Simulation summary

r²SCAN gives Mg6GaAl2 in #189 a ΔHf of -0.05 eV/atom.
r²SCAN gives BaAg2GeS4 in #121 a r2SCAN high-frequency relative permittivity of 6.10.
HSE predicts that LiCa2AuP2 in Pnma has a computed Eg^dir of 1.12 eV and a computed Eg^SOC of 1.08 eV.
HSE06+D3 gives K5(NO2)(OH)4 in #1 a volume of 14.8 Å3/atom.
r²SCAN predicts that InSn2SbO8 in #12 has a density of 6.86 g cm⁻³, an energy relative to competing phases of 1 meV per atom and an atomisation energy per atom of 4.64 eV/atom.
r²SCAN predicts that LuIr3Be2 in #191 has a density of 15.12 g cm⁻³, an energy relative to competing phases of 60 meV per atom, an atomisation energy per atom of 6.24 eV/atom and a DOS at the Fermi level of 0.53 per eV per atom.
r²SCAN gives fluorite calcium fluoride a ΔHf of -4.25 eV/atom. Measurements on it find a formation enthalpy of -1219.6 kJ/mol (fluorite, 298.15 K).
r²SCAN predicts that VCrB2 in #38 has a width of the hyperbolic energy window of 0.00 eV, a CIE 1976 a,b chroma of 7, a L* of 77, an a* value of 3, a b* value of 6 and a minimum plasma frequency over polarization directions of 4.25 eV.
phonons alone in PBEsol, at 300 K gives cobalt monosilicide in #189 an electron mean free path λ (300 K) of 16.1 nm.
r²SCAN predicts that Na2Zn2AsP in Pmmn has a computed bandgap energy of 1.27 eV.
r²SCAN predicts that LiBiO2 in #49 has a volume of 14.3 Å3/atom. Measurements on LiBiO2 (Ibam) find a volume of 14.51 Å³/atom (diffraction).
r2SCAN+rVV10 predicts that CaGeP2S6 in #7 has a ΔHf of -0.77 eV/atom.